Al1 N1 V3 (No. 63) by HSE06 -> calculated band gap E_g 0.00 eV
YNbO3 (Pbcm) by r2SCAN -> calculated band gap E_g 1.64 eV
Ni2Mn3O8 (Pmn21) by r2SCAN -> calculated band gap E_g 1.27 eV
Be6 C2 O3 (No. 167) by HSE06 -> calculated band gap E_g 3.34 eV
Mo1 O5 Zr1 (No. 15) by r2SCAN -> calculated band gap E_g 2.49 eV
rock-salt CaTe (No. 225) by HSE06 -> calculated band gap E_g 2.29 eV; vs measured: optical gap 4.1 eV
NaY2RuO6 (P21/c) by r2SCAN -> calculated band gap E_g 1.50 eV
Ru3AlSb4 (P4/nmm) by r2SCAN+rVV10 -> calculated band gap E_g 0.00 eV
Hg1 Li2 Sn1 Te4 (No. 31) by G0W0 with spin-orbit coupling -> calculated band gap E_g 1.48 eV
ZnNbN (Pnma) by r2SCAN -> calculated band gap E_g 0.00 eV
O2 Si1 (No. 148) by HSE06 -> calculated band gap E_g 7.58 eV; vs measured: O2 Si1 (amorphous, fused silica): band gap 9.0 eV (298 K)
Bi1 In1 O3 (No. 55) by HSE06 -> calculated band gap E_g 3.83 eV